A film, in (0001) orientation, of Ag3Cu (~9 Å thick, outermost Ag replaced by Au) was studied in GGA-PBEsol (remark: doubtful), where its WF equals 5.0 eV. Within PET-OMat-S (machine-learned potential), Sr3Ir2Ga4 in No. 12 is found to have a lowest zone-center optical phonon frequency (negative if imaginary) of 46.76 cm-1. MoAl (110) in No. 227 (6.5-Å-thick slab) was studied in DFT-LDA, where its electronic density of states near the Fermi level (within about 0.2 eV) equals 0.762 states/eV per atom. A (001) film of Ba2CoN2 (about 13 Å thick (on the ordered crystal's own axes), with P for the outermost N) was studied in DFT-LDA, where its WF equals 1.7 eV. Hf5MoRu4 (110) in No. 123 (6.8-Å-thick slab) was studied in r²SCAN, where its average distance from each atom to its closest neighbor equals 2.738 Å, its separation of the film's two opposite outermost atomic planes equals 4.782 Å and its shortest interatomic distance equals 2.666 Å. Sn2Zr3Se8 in C2/m was studied in r²SCAN, where its calculated VBM–CBM gap equals 0.8 eV. CoNi3 in No. 44 was studied in DFT-LDA, where its electronic density of states near the Fermi level (within about 0.2 eV) equals 1.439 states/eV per atom, its average electron speed at the Fermi level equals 2.123 10⁵ m/s, its degree of spin polarisation around EF equals -77.51 % and its largest atomic spin magnetic moment equals 1.635 μB. In experiments on CoNi3 (alloy, Fm-3m), the ordered moment is 1.9 μB (for Co, neutron diffuse scattering). C at the N position (CN) (site 1 of 4) in InAl2N2As in No. 8 (substituted fraction x = 1/12) was studied in GGA-PBEsol, where its electronic density of states near the Fermi level (within about 0.4 eV) equals 0.068 states/eV per atom. O at the S position (OS) (4-fold site) in SnZnS2 in No. 186 (O doping level: 25%) was studied in DFT-LDA, where its calculated largest gap near EF equals 0.626 eV and its calculated HOMO-LUMO gap equals 0.626 eV. Within GGA-PBEsol, Hf2S (11-20) in No. 164 (5.1-Å-thick slab) is found to have an electronic density of states near the Fermi level (within about 0.2 eV) of 0.948 states/eV per atom. Within GGA-PBEsol, SrPtSb (11-20) in No. 187 (11.3-Å-thick slab) is found to have a WF of 3.9 eV. Hf4ZnInC2 in No. 187 was studied in HSE, where its electronic density of states near the Fermi level (within about 0.4 eV) equals 0.365 states/eV per atom. Br at the Cu position (BrCu) in rhombohedral LaCuO3 (substituted fraction x = 1/8) was studied in r²SCAN (remark: doubtful), where its ΔE_sub equals 3.6 eV. Within HSE, a two-dimensional (2D) nanosheet of In2Si2TeS5 (remark: doubtful) is found to have an electron affinity χ of 4.2 eV. BaCd2 in No. 74 was studied in r²SCAN, where its a-axis lattice constant equals 5.279 Å, its b lattice parameter equals 8.486 Å and its cell parameter along the c axis equals 8.528 Å. Within GGA-PBEsol, Ba2AuO2Br in No. 166 is found to have a lowest zone-center optical phonon frequency (negative if imaginary) of 42.19 cm-1. Mo at the Nb position (MoNb) (site 3 of 4) in Ta3Nb5P8 in No. 38 (substituted fraction x = 1/10) was studied in HSE, where its calculated HOMO-LUMO gap equals 0.000 eV. Pb at the Ag position (PbAg) in Pd5AgSi in No. 123 (substituted fraction x = 1/4) was studied in r²SCAN, where its ΔE_sub equals -1.1 eV. Within DFT-LDA, Ta2W2SSe7 in P3m1 is found to have an electronic density of states near the Fermi level (within about 0.4 eV) of 0.369 states/eV per atom. NaMg2AlS4 in No. 121 was studied in vdW-DF2, where its single-crystal elastic constant C44 equals 30.60 GPa, its ν_VRH equals 0.327, its longitudinal wave velocity of the polycrystalline aggregate equals 6.102 km s⁻¹, its transverse acoustic velocity vT in polycrystalline form equals 3.095 km s⁻¹ and its elastic-constant Debye temperature TD equals 359.9 K. Cu4MnSe4 in No. 121 was studied in PBEsol+DMFT, where its maximum dynamically screened moment of a d shell in the paramagnetic state equals 3.778 μB and its largest instantaneous d-shell moment m_inst equals 3.913 μB. Y at the Nb position (YNb) in α-NbPd3 (substituted fraction x = 1/9) was studied in HSE, where its ΔE_sub equals -1.7 eV. Within r2SCAN+D3(BJ), Cu substituting for Ti in corundum-type Ti2O3 in R-3c (1 in 16) is found to have an electronic density of states near the Fermi level (within about 0.4 eV) of 0.410 states/eV per atom. Within TM, Be2Cu4Sn2PS7 in No. 8 (large pair separation) (remark: doubtful: it includes the strain energy of another functional's geometry) is found to have a pairwise interaction energy ΔE_int (positive = repulsive) of -0.007 eV.